Calculated properties

CrMoN₅Nb₃ (P3m1), under 3 GPa / PBEsol / calculated band gap Eg: 0.00 eV
θ-tantalum mononitride (P6̄m2), -0.5% isotropic strain within the (0001) plane / PBE / calculated band gap Eg: 0.00 eV; vs experiment: unstrained TaN (ε, hexagonal, P-62m): band gap 0 eV (a metal, no gap)
Cu₃NbS₂Se₂ (Cmm2) / HSE06 / calculated band gap Eg: 2.39 eV
AuLi₇O₄ (R3̄m) / PBE / calculated band gap Eg: 2.59 eV
AlGaIn₂S₆ (P6̄m2), under 4 GPa / r²SCAN / calculated band gap Eg: 1.10 eV
cubic perovskite strontium stannate / GW (G0W0 from PBE) / calculated band gap Eg: 2.99 eV; vs experiment: SrSnO3 (Pnma): band gap 3.93 eV
RbOH (Cmcm) / PBE0@PBE / calculated band gap Eg: 5.35 eV
Ba2SnTiO6 (P4/mmm), +1.6% biaxial strain in the (001) plane, other dimensions held / PBE / calculated band gap Eg: 1.79 eV
magnesium orthogermanate (P3̄m1), +0.5% isotropic strain within the (0001) plane / PBEsol / calculated band gap Eg: 3.27 eV; vs experiment: Mg2GeO4 (spinel, Fd-3m): optical gap 5.1 eV (film, spectroscopic ellipsometry)
CsCl-type CsI (Pm-3m), -3.6% biaxial strain in the (110) plane, other dimensions held / SCAN / calculated band gap Eg: 4.43 eV; vs experiment: CsI (Pm-3m): band gap 6.14 eV (at 9 K, by three-photon spectroscopy, on a single crystal)
strontium hafnate (P4/mbm) / WC / calculated band gap Eg: 3.59 eV; vs experiment: SrHfO3 (cubic perovskite, Pm-3m): band gap 6.1 eV
cubic perovskite BZO, +1.2% isotropic strain within the (110) plane / rSCAN / calculated band gap Eg: 3.56 eV; vs experiment: unstrained BaZrO3 (perovskite, Pm-3m): band gap 5.0 eV (powder, optical spectroscopy)
Li4SiO4 (Cmcm), on the lattice of Li4GeO4 / PBE0@PBE / calculated band gap Eg: 7.59 eV
BiS₆Sb₂Sc, two-dimensional (2D) nanosheet / r²SCAN / calculated band gap Eg: 1.39 eV
HfTi2N3 (I4/mmm), -1.2% biaxial strain in the (100) plane / PBEsol / calculated band gap Eg: 0.00 eV
W2Mo2S5Se3 (Pm) / GW (G0W0 from PBE) / calculated band gap Eg: 1.17 eV
CdSSeZn (R3m) / PBE / calculated band gap Eg: 1.04 eV; vs experiment: Cd0.5Zn0.5S0.5Se0.5 (wurtzite, P63mc): band gap 2.45 eV (film, 300 K, optical transmission)
19H-SiC (P3m1) / SCAN / calculated band gap Eg: 2.33 eV; vs experiment: SiC (4H, P63mc): band gap 3.3 eV (indirect)
CdCoCr₄O₈ (F4̄3m) / mBJ (remark: not the ground state) / calculated band gap Eg: 2.81 eV
Ge₂SnTe₃ (P3̄m1), under uniaxial strain of +1.5% in the [112̄0] direction / PW91 (remark: doubtful: the gap is so narrow that the bands may be crossed or inverted) / calculated band gap Eg: 0.07 eV
In3GaP2As2 (P-4m2) / optB86b-vdW / calculated band gap Eg: 0.17 eV
C₃Hf₃PtSn (P3m1), under 6 GPa / PBEsol / calculated band gap Eg: 0.00 eV
BeCd₄Se₂Te₄Zn (P3m1) / HSE06@PBE / calculated band gap Eg: 1.09 eV
D022 Ni₃V (I4/mmm), under 4 GPa / revTPSS / calculated band gap Eg: 0.00 eV
cubic lanthanum aluminum oxide (Pm3̄m), shear strain of +1.12% between the [001] and [110] directions / HSE06@PBE / calculated band gap Eg: 5.09 eV; vs experiment: unstrained LaAlO3 (amorphous): band gap 5.6 eV
In3GaH12 (R-3m) / PBEsol+D3 / calculated band gap Eg: 0.31 eV
MnMoN (P2/c) / r²SCAN / calculated band gap Eg: 0.00 eV
ReS₂Te₂Zr (P6̄m2), under 2 GPa / r2SCAN+D3(BJ) / calculated band gap Eg: 0.00 eV
W3MoS8 (P-6m2) / rSCAN / calculated band gap Eg: 0.93 eV; vs experiment: Mo0.25W0.75S2 (alloy, P63/mmc): optical gap 1.9 eV (1 layer, reflectance contrast at room temperature)
Cu3Au-type TiZn₃ / optB88-vdW / calculated band gap Eg: 0.00 eV
zinc-blende aluminum nitride / GW (G0W0 from PBE) / calculated band gap Eg: 4.53 eV; vs experiment: band gap 5.34 eV (zinc blende, indirect)
AgW₂ (P3̄m1) / LDA / calculated band gap Eg: 0.00 eV